Crystal	Symmetry	Case	Theory	Remark	Result	expt.
S3SeZr2	-	two-dimensional (2D) nanosheet	PET-MAD-S 1.6 (machine-learned potential)	-	average in-plane Young's modulus of the sheet 65.13 N/m	-
Hf3Se4Te4Zr	-	two-dimensional (2D) nanosheet, +3% in-plane biaxial strain	HSE06 hybrid DFT	doubtful	ionization potential (IP) 5.3 eV	-
N2SiZn	R3m	at p = 10 GPa	r2SCAN meta-GGA	-	unit-cell parameter a 3.004 angstrom; c lattice constant 15.31 angstrom; calculated density 5.059 g/cc; avg. NN distance rNN 1.753 angstrom; smallest first-neighbour distance of silicon 1.629 angstrom; largest Si–ligand distance in the first coordination shell 1.629 angstrom	-
Al3BN4	Cm	-	DFT (PBE)	-	unit-cell parameter a 10.91 angstrom; b 3.010 angstrom; c lattice constant 5.203 angstrom; calculated density 3.242 g/cc; avg. NN distance rNN 1.740 angstrom; β angle of the conventional unit cell 117.6 deg	-
NbTiMoN3	Amm2	-	LAK	-	density of states within about 0.2 eV of the Fermi energy 0.082 states/eV per atom	-
4H-Si	P6_3/mmc	-	r2SCAN meta-GGA	-	elastic tensor component C33 218.2 GPa; elastic tensor component C44 57.89 GPa; polycrystalline Poisson's ratio ν (Hill average) 0.214; Vickers hardness (empirical model) 10.39 GPa; polycrystalline longitudinal elastic wave velocity vl 9.033 km s⁻¹; transverse elastic wave velocity in the polycrystal 5.446 km s⁻¹	Si (Fd-3m): Poisson's ratio = 0.279, longitudinal speed of sound = 9 km/s (anisotropic), transverse speed of sound = 5.34 km/s; Si (diamond, Fd-3m): Knoop hardness = 1150 kgf/mm² (300 K)
CSi3	P3m1	uniaxial [0001] strain of +2.4%	DFT (PBE)	doubtful	E(ε) − E(0) 7.019 meV atom⁻¹	-
GeSi	Pmm2	-	MACE-MPA-0 (machine-learned potential)	-	VRH shear modulus G 43.64 GPa; Hill-averaged Young's modulus 110.2 GPa	-
Ga7InN8	Cmm2	-	rev-vdW-DF2	-	atomic volume 12 Å^3/atom	-
SiSn	C2/c	(001)-plane biaxial strain: +1%	DFT (PBE)	without LO-TO splitting	highest-frequency Γ mode without LO–TO splitting 451 cm⁻¹	-
CdMgO6Ti2	R3	uniaxial [1-100] strain of +2.4%	SevenNet-l3i5 (machine-learned potential)	-	atomic volume 11 Å^3/atom	-
WZ AlAs	-	at the lattice parameters of GaAs	GFN1-xTB (tight binding)	without LO-TO splitting	highest-frequency Γ mode without LO–TO splitting 293 cm⁻¹	unstrained AlAs (zinc blende, F-43m): highest zone-centre phonon = 363 cm⁻¹ (Raman)
MoTe4W	P-6m2	-	HSE06@PBE	-	calculated VBM–CBM gap 1.1 eV	-
GePd2Pt2Si3	Pm	-	WC	doubtful: it includes the strain energy of another functional's geometry	formation energy -0.6 eV/atom	-
AlCuNb2	Pmmm	(001)-plane biaxial strain: +1%	WC	-	density of states within about 0.2 eV of the Fermi energy 0.677 states/eV per atom; mean carrier speed at the Fermi energy 3.751 10⁵ m/s; E(ε) − E(0) 2.374 meV atom⁻¹; average in-plane stress (tensile positive) 2.230 GPa	-
BaBr6Pb	R-3m	-	DFT (PBEsol)	doubtful: the cell is unstable against strain in DFT	elastic tensor component C11 8.98 GPa; elastic tensor component C12 15.32 GPa; elastic tensor component C13 23.99 GPa; elastic tensor component C33 62.69 GPa; elastic tensor component C44 10.91 GPa	-